Simulation summary

Crystal & Symmetry & Case & lab value & Functional & Remark & Result \\
\hline
ZrSnSe4 & - & 2D slab & - & LDA & - & density of electronic states g(E) within roughly 0.2 eV on either side of the Fermi level 0.204 states/eV per atom \\
GdTiB3C & No. 55 & - & - & PBE+U & - & formation energy from the elements -0.50 eV atom⁻¹ \\
Pb3NbPO8 & No. 160 & on the lattice of Pb3VPO8 & - & rev-vdW-DF2 & - & average nearest-neighbor distance 1.867 Å; average Nb-site bond length (4 nearest neighbors) 1.831 Å \\
Ge9Si2C5 & No. 6 & at 4 GPa & - & PBEsol+SOC & - & calculated VBM–CBM gap 0.00 eV \\
AgHgAsS3 & Cc & - & - & PBEsol & - & formation energy from the elements -0.15 eV atom⁻¹ \\
LiIrIn2 & Fm-3m & - & - & PET-MAD-S 1.6 (machine-learned potential) & - & aggregate compressional wave velocity VP 3.961 km s⁻¹; aggregate shear-wave velocity VS 2.013 km s⁻¹; Debye temperature derived from elastic moduli 261.3 K \\
BiSbS3 & - & 2D slab & - & LDA & doubtful & valence band maximum below the vacuum level 6.03 eV \\
TiMo & No. 221 & - & - & MACE-MPA-0 (machine-learned potential) & - & energy per atom referenced to the Cmmm structure 57.16 meV per atom \\
Sn3SO6 & Cmcm & - & - & LDA & doubtful: it includes the strain energy of another functional's geometry & formation energy from the elements -1.56 eV atom⁻¹ \\
LaScFe4 & No. 216 & - & - & PBEsol & - & V/N 14.9 Å³ per atom \\
CuSiSb2 & No. 123 & at 2 GPa & - & PBEsol & - & density of electronic states g(E) within roughly 0.2 eV on either side of the Fermi level 0.491 states/eV per atom \\
AgInOS & No. 156 & - & - & PBEsol & - & formation energy from the elements -0.53 eV atom⁻¹ \\
1T-chromium disulfide & - & +1.2% uniaxial strain along [1-100] & - & LDA & - & density of electronic states g(E) within roughly 0.2 eV on either side of the Fermi level 0.675 states/eV per atom; average Fermi velocity 2.663 10⁵ m/s; spin polarization near the Fermi level 84.55 %; maximum spin magnetic moment on a single atom 2.183 μ_B \\
NbP (niobium monophosphide) & No. 187 & -0.75% biaxial strain in the (0001) plane & - & PBE & - & V/N 16.0 Å³ per atom \\
Hg2SSe & R3m & on the lattice of Cd2SSe & - & PW91 & - & VRH shear modulus G 10.00 GPa; modulus of elasticity (Hill average) 28.43 GPa; elastic stiffness constant C33 85.72 GPa; elastic stiffness constant C44 8.32 GPa; aggregate shear-wave velocity VS 1.146 km s⁻¹; Debye temperature derived from elastic moduli 127.7 K \\
In4TiAlAs5P & No. 8 & - & - & PET-OMat-S (machine-learned potential) & - & V/N 27.2 Å³ per atom \\
InAlO3 & No. 155 & -2.25% biaxial strain in the (11-20) plane & - & mBJ & - & directionally averaged hole effective mass (harmonic mean) 1.422 mₑ \\
CuAsO & No. 62 & - & - & r2SCAN & - & V/N 14.8 Å³ per atom \\
Nb3WO8 & No. 12 & - & - & r2SCAN & - & formation energy from the elements -2.55 eV atom⁻¹ \\
Sb2Se3 (diantimony triselenide) & - & 2D slab & - & PBEsol & without LO-TO splitting & highest phonon wavenumber at q = 0 (without LO–TO splitting) 212 cm-1 \\
Ga2AlB3N6 & No. 174 & - & - & HSEsol & - & calculated Eg (direct) 3.791 eV \\
ω-Nb & P6/mmm & - & Nb (Im-3m): volume 18.56 Å³/atom (diffraction) & PBE & - & V/N 18.5 Å³ per atom \\
ordered MgI0.25Br1.75 & No. 8 & - & - & PBEsol & - & formation energy from the elements -1.55 eV atom⁻¹ \\
ZnSiN2 (zinc silicon nitride) & No. 160 & - & - & PBEsol & - & directionally averaged hole effective mass (harmonic mean) 0.560 mₑ; VRH shear modulus G 93.57 GPa; modulus of elasticity (Hill average) 240.3 GPa; elastic stiffness constant C11 335.7 GPa; elastic stiffness constant C12 122.5 GPa \\